Crystal, Symmetry, Case, Theory, Remark, Result, experimental value
Sn₂PbSi, "P4̄m2, no. 115", -, BLYP, without LO-TO splitting, ω_max(Γ) 275 cm⁻¹, -
In₃GaP₄, "P4̄m2, no. 115", "(001) biaxial strain, ε = +0.8%", PBE, -, lowest zone-center optical phonon frequency (negative if imaginary) 59.90 cm⁻¹, -
Nb₂RuNiSi₂, "R3̄m, no. 166", -, PBEsol, -, cell volume per atom 16.1 Å^3/atom, -
GeBiSbTe₄, -, "two-dimensional (2D) nanosheet, biaxial strain ε_∥ = +1.2%", HSE06, doubtful, ionization potential 5.62 eV, -
AlB2-type NbB₂, -, -, PBEsol, -, cell volume per atom 9.1 Å^3/atom, -
α-quartz SiO2, P3221, -, MACE-MPA-0 (machine-learned potential), -, cell volume per atom 13.4 Å^3/atom, volume = 12.58 Å³/atom (diffraction)
Rb₂CaH₄, "I4/mmm, no. 139", "(110) biaxial strain, ε = -3%", HSE06@PBE, -, calculated electronic band gap 4.47 eV, -
SnGeSi₂O₈, "C2, no. 5", -, HSE06@PBE, -, calculated lowest direct bandgap 5.343 eV, -
Pb₂AlNbO₆, "Pmm2, no. 25", "(001) biaxial strain, ε = -0.75%", LDA, -, unit-cell edge length a 3.873 Å; cell parameter along the b axis 7.680 Å; cell parameter along the c axis 3.962 Å; density 8.880 g/cm3; mean NN distance 2.019 Å; shortest Al nearest-neighbour distance 1.886 Å, -
Cd₂SSe, "C2/m, no. 12", "(100) biaxial strain, ε = -0.75%", WC, -, cell volume per atom 20.8 Å^3/atom, -
InN, "F4̄3m, no. 216", -, LDA, without LO-TO splitting, ω_max(Γ) 468 cm⁻¹, "InN (F-43m): highest zone-centre phonon = 457 cm⁻¹ (film, Raman scattering)"
Rb₃Na₂Br₅, "I4/mmm, no. 139", -, PBE0, -, calculated lowest direct bandgap 5.671 eV, -
WMoO6, P4mm, +2% biaxial strain in the (001) plane, PBEsol, doubtful: the gap is so narrow that the bands may be crossed or inverted, calculated electronic band gap 0.12 eV, -
KLiH2S2, P-4m2, at 8 GPa, PBE+D3(BJ), -, direction-averaged hole mass m_h (harmonic mean) 1.648 mₑ, -
Fe₂CoZn, "P4/mmm, no. 123", -, PBE, without LO-TO splitting, ω_max(Γ) 279 cm⁻¹, -
H₂SnMoO₆, "R3̄, no. 148", -, PBE, -, electron effective mass m* 1.01 mₑ, -
InGa₄AlP₆, "Cm, no. 8", -, GFN1-xTB (tight binding), -, cell volume per atom 22.7 Å^3/atom, -
LiNbO3-type MgSnO₃, -, [0001] axis strained uniaxially by -2%, PBEsol, -, avg. transverse strain ε_T 0.507 %, -
GaBP₂, "P4̄m2, no. 115", -, SevenNet-l3i5 (machine-learned potential), -, lowest zone-center optical phonon frequency (negative if imaginary) 83.08 cm⁻¹, -
Sn₃MgO₄, -, "two-dimensional (2D) nanosheet, biaxial strain ε_∥ = +0.75%", TPSS, doubtful, electron affinity 1.92 eV, -
zinc-blende AlN, -, -, HSE06, -, calculated lowest direct bandgap 5.511 eV, "AlN (F-43m): smallest direct gap = 5.93 eV (film, spectroscopic ellipsometry)"
SnGe₃Se₂Te₂, "Pm, no. 6", "-3% (001) biaxial strain, out-of-plane dimension fixed", rev-vdW-DF2, -, mean NN distance 2.688 Å; shortest Se nearest-neighbour distance 2.562 Å; d_max from Se to its first coordination shell 3.008 Å, -
TaVO₅, "I4mm, no. 107", -, r²SCAN, -, ΔE_f -2.56 eV/atom, -
SnSSe, "P3m1, no. 156", -, SevenNet-0+D3(BJ) (machine-learned potential), -, cell volume per atom 23.6 Å^3/atom, -
ScV₂N₂Br, "P6̄m2, no. 187", "uniaxial ε_[11̄00] = +4.5%, ε_⊥ = 0", optB88-vdW, -, DOS near E_F (about ±0.2 eV) 0.893 states/eV per atom; total energy per atom referenced to zero strain 19.91 meV atom⁻¹; uniaxial stress σ (positive in tension) 10.18 GPa, -
Fe2NiB, I-4, "+1.5% biaxial strain in the (001) plane, other dimensions held", PBEsol, -, net magnetization 1.02 μB per atom, -
WMo₂VSeO₇, "Cm, no. 8", -, PBE+D3(BJ), -, ΔE_f -1.74 eV/atom, -
YAlN₂, "P3m1, no. 156", -, LDA, -, electron effective mass m* 0.30 mₑ, -
InBP2, P-4m2, +3% biaxial strain in the (001) plane, WC, -, DOS near E_F (about ±0.2 eV) 0.071 states/eV per atom, -
BaSrZr₂O₆, "P4/mmm, no. 123", -, LDA+U, doubtful, direction-averaged hole mass m_h (harmonic mean) 1.211 mₑ, -
Zr₃NbC₄, "R3̄m, no. 166", "+2% (0001) biaxial strain, out-of-plane dimension fixed", r²SCAN, -, mean NN distance 2.343 Å; shortest C nearest-neighbour distance 2.306 Å; d_max from C to its first coordination shell 2.383 Å, -
HfZr2TiO8, Cmm2, +1.6% biaxial strain in the (001) plane, PBE, -, cell volume per atom 12.6 Å^3/atom, -